{"formula": "InCr3VTe8", "sg": "R3m", "case": "neutral Cr-on-Te antisite (next to 2 Cr and 1 V), 26-atom cell, from the pure elements", "xc": "r2SCAN+rVV10", "remark": "doubtful: it includes the strain energy of another functional's geometry", "formation energy E_f [eV]": 2.4}
{"formula": "CrMoCN", "sg": "P3m1", "xc": "PET-OMat-S (machine-learned potential)", "bulk modulus K [GPa]": 302}
{"formula": "monoclinic Cs2TaBr2I4", "sg": "C2/m", "case": "point defect Ba_Cs, 1 of 8 replaced", "xc": "r2SCAN", "density of states within about 0.4 eV of the Fermi energy [states/eV per atom]": 0.733}
{"formula": "hexagonal ScZnIn", "sg": "P63mc", "xc": "HSE06", "computed energy band gap [eV]": 0.0}
{"formula": "monoclinic Pb6Sn2Te3SSe4", "sg": "Cm", "xc": "PBEsol", "ΔHf [eV per atom]": -0.4}
{"formula": "orthorhombic MnRe5Cd2Ge4", "sg": "Cmmm", "xc": "HSE06", "remark": "not the ground state", "V/N [A^3/atom]": 18}
{"formula": "tetragonal ScZrZn2", "sg": "P4/mmm", "xc": "r2SCAN+SOC", "V/N [A^3/atom]": 18}
{"formula": "Cd4S3Te", "sg": "Cm", "xc": "PBEsol", "V/N [A^3/atom]": 27}
{"formula": "CoAsS", "sg": "P213", "xc": "HSE06", "V/N [A^3/atom]": 14, "expt.": "CoAsS (Pca21): volume 14.51 Å³/atom (diffraction)"}
{"formula": "BaIr2RhGa4", "sg": "R-3m", "case": "Co substituting for Ir, 1 in 8", "xc": "r2SCAN", "lattice constant a [Å]": 4.219, "c-axis length [Å]": 28.91, "mean dopant–neighbour distance over the 10 closest atoms [Å]": 2.627, "relative variation of the volume per atom [%]": -0.718}
{"formula": "chalcopyrite CuGaTe2", "case": "point defect Co_Cu, 1 of 8 replaced", "xc": "PBEsol+DMFT", "largest screened d-shell local moment in the paramagnetic phase [Bohr magnetons]": 1.897, "largest equal-time local magnetic moment of any d shell [Bohr magnetons]": 1.981}
{"formula": "Mg5CdS6", "case": "(010) film, about 11 Å thick ({110} on the underlying cubic axes)", "xc": "SG4", "electron affinity (EA) [eV]": 3.3}